Calculated properties

compound  space group  system  experiment  theory  remark  result
Co5Mn2Pt3  No. 156  -  -  PET-OMat-S (machine-learned potential)  -  lowest zone-center optical phonon frequency (negative if imaginary) 16.20 cm^-1
HgZnSSe  R3m  -  -  rSCAN  doubtful: it includes the strain energy of another functional's geometry  heat of formation -0.57 eV per atom
niobium(IV) sulfide  No. 194  -  NbS2 (3-layer polytype, R3m): highest zone-centre phonon = 450 cm⁻¹ (Raman spectroscopy)  GFN1-xTB (tight binding)  without LO-TO splitting  top zone-centre optical mode 352 cm^-1
AlAs6Ga3In2  No. 1  (001) in-plane biaxial strain of -2.4%  -  r²SCAN  -  hole effective mass (harmonic mean over directions) 0.156 m₀; elastic strain energy 14.82 meV atom⁻¹; average in-plane stress (tensile positive) -4.090 GPa
CHf2MoN2  No. 156  -  -  PBEsol  -  heat of formation -1.25 eV per atom
Ni2RuSi6  No. 164  fixed RuMo2Si6 cell  -  PBEsol  -  near-Fermi-level density of states (DOS, window half-width ≈ 0.2 eV) 0.624 states/eV per atom
Fe3Mn2Ni4Pt  No. 99  -  -  PBE  -  near-Fermi-level density of states (DOS, window half-width ≈ 0.2 eV) 0.793 states/eV per atom; spin polarization ratio near the Fermi energy -47.60 %; largest local spin magnetic moment μ_spin 3.432 μ_B
SiCO4  P21  +1.6% biaxial strain in the (010) plane  -  r²SCAN  -  cell volume per atom 10.9 Å^3/atom
orthorhombic-I HfO2  Pbca  -1.6% biaxial strain in the (001) plane  unstrained HfO2 (Pbca): volume = 11.04 Å³/atom (diffraction)  CHGNet 0.3.0 (machine-learned potential)  -  cell volume per atom 11.5 Å^3/atom
O4PbSi  No. 65  fixed HfSiO4 cell  -  PBEsol  doubtful  ε(0) 17.6
AsFPt  -  nanosheet, uniaxial strain of +3% in the sheet plane, transverse to the shortest primitive vector, no Poisson relaxation  -  PBE  doubtful  ionization potential 5.97 eV
Ba3O2Se  No. 139  -  -  PBEsol  -  cell volume per atom 27.0 Å^3/atom